First-principles data

- Ru<sub>3</sub>W (space group Pmmm): GGA-PBEsol v<sub>t</sub> (polycrystal) 3.417 km s⁻¹, Debye temperature from elastic wave velocities 470.9 K
- Al<sub>2</sub>SeS (space group Pmn2<sub>1</sub>): GGA-PBE v<sub>t</sub> (polycrystal) 2.572 km s⁻¹, Debye temperature from elastic wave velocities 290.2 K
- CoRhRuTa (space group Pmmm): GGA-PBE v<sub>t</sub> (polycrystal) 3.203 km s⁻¹, Debye temperature from elastic wave velocities 441.7 K
- TiZrPb<sub>2</sub>O<sub>6</sub> (space group P4mm): r²SCAN v<sub>t</sub> (polycrystal) 2.437 km s⁻¹, Debye temperature from elastic wave velocities 338.5 K
- pirquitasite (SnZnAg<sub>2</sub>S<sub>4</sub>) (space group I-4): r²SCAN v<sub>t</sub> (polycrystal) 1.891 km s⁻¹, Debye temperature from elastic wave velocities 223.3 K
- ZrHf<sub>3</sub>O<sub>8</sub> (space group P1): GGA-PBE v<sub>t</sub> (polycrystal) 3.280 km s⁻¹, Debye temperature from elastic wave velocities 479.3 K
- InLiOTe (space group Pmm2): GGA-PBEsol v<sub>t</sub> (polycrystal) 1.387 km s⁻¹, Debye temperature from elastic wave velocities 168.0 K
- WS2 (space group Pa-3): vdW-DF-cx v<sub>t</sub> (polycrystal) 2.728 km s⁻¹, Debye temperature from elastic wave velocities 354.8 K [measured: WS2 (2M (monoclinic, 1T' layers), C2/m): Debye temperature = 213.4 K (powder, calorimetric, heat capacity)]